Crystal	Space group	Case	observed	Method	Remark	Result
MgCu₅O₆	P3m1	-	-	DFT-PBE	-	density of states N(E) averaged over approximately EF ± 0.4 eV 0.954 states/eV per atom; spin polarization near the Fermi level -14.71 %; maximum spin magnetic moment on a single atom 0.371 μ_B
InGaO₃	C2/m	-	-	DFT (r2SCAN)	-	CBM effective mass 0.21 m0
HgSiN₂	I-42d	at a pressure of 2.5 GPa	-	PBE+rVV10L	-	theoretical minimum direct band gap 1.270 eV
SrMgS2	R-3m	+1% uniaxial strain along [11-20]	-	LAK	-	cell volume per atom 22.7 Å^3/atom
Mg₂ZnO₃	P-3m1	+1.2% equibiaxial strain in (0001)	-	PET-OMAD-S+D3(BJ) (machine-learned potential)	-	E_strain 3.295 meV/atom; avg. in-plane stress (+ = tension) 4.658 GPa
InAlO3	P63/mmc	-	-	PET-OMat-S (machine-learned potential)	without LO-TO splitting	highest Γ-point phonon frequency 746 1/cm
Sc₃BiO₆	R3	+0.5% axial strain in the [0001] direction	-	DFT-PBEsol	-	⟨ε⊥⟩ -0.121 %
B2 TiCu	Pm-3m	-	-	DFT (r2SCAN)	doubtful	density of states N(E) averaged over approximately EF ± 0.2 eV 0.538 states/eV per atom; spin polarization near the Fermi level -16.98 %
Al₂NAs	Pmn2₁	+2% axial strain in the [100] direction	-	DFT (LDA)	-	density of states N(E) averaged over approximately EF ± 0.2 eV 0.070 states/eV per atom; E_strain 2.326 meV/atom; uniaxial stress (+ tensile, − compressive) 2.494 GPa
NaAg₂Br₂I	P3m1	+1% equibiaxial strain in (11-20)	-	DFT-PBEsol	-	E_strain 0.555 meV/atom; avg. in-plane stress (+ = tension) 0.384 GPa
dhcp Au	-	-	Au (Fm-3m): volume = 16.96 Å³/atom (diffraction)	MACE-MPA-0 (machine-learned potential)	-	cell volume per atom 18.1 Å^3/atom
Fe₃Co₂Ni	P4/mmm	+0.5% equibiaxial strain in (100)	-	DFT-PBE	-	cell volume per atom 11.6 Å^3/atom
SnAl₄	R-3m	-	-	DFT-PBE	-	volumetric mass density 3.904 g/cc; mean distance to the closest neighbouring atom 2.864 Å; lattice constant a 3.069 Å; unit cell dimension c 35.45 Å; ⟨d⟩ from the Sn site to its 12 NNs 3.120 Å
rock-salt GeS	Fm-3m	-	GeS (alpha-SnS type, Pnma): bulk modulus = 40.7 GPa	DFT (r2SCAN)	-	bulk modulus B0 70 GPa
Sn₂CdZnO₄	P4/mmm	-	-	DFT-PBEsol	-	cell volume per atom 13.8 Å^3/atom
PbMgS₂	R-3m	-	-	MACE-MPA-0 (machine-learned potential)	without LO-TO splitting	highest Γ-point phonon frequency 259 1/cm
In2GaN3	Cm	-	-	MACE-MPA-0 (machine-learned potential)	-	formation energy from the elements -0.11 eV/atom
TaNbAsP	Cm	-2.25% equibiaxial strain in (010)	-	DFT (LDA)	-	theoretical electronic band gap 0.00 eV
ScInN₂	Pmmn	-	-	PET-MAD-S 1.6 (machine-learned potential)	-	minimum optical phonon frequency ω_min at the Γ point (imaginary modes negative) 120.9 1/cm
Ga2CS	P3m1	-	-	DFT (r2SCAN)	-	formation energy from the elements -0.17 eV/atom
ScTaH₂	Pmmm	-	-	PET-MAD-S 1.6 (machine-learned potential)	-	minimum optical phonon frequency ω_min at the Γ point (imaginary modes negative) 180.7 1/cm
HfZrS4	I-4m2	-	-	HSE06@PBE	-	theoretical minimum direct band gap 1.986 eV
Zn₂Ta₂O₇	Fd-3m	-	-	MACE-MPA-0+D3(BJ) (machine-learned potential)	-	bulk modulus B0 146 GPa
15R-SiC	-	+1% uniaxial deformation along [0001], cell otherwise fixed	unstrained SiC (15R, R3m): electron mass = 1 m_e	DFT-PBEsol	-	CBM effective mass 0.35 m0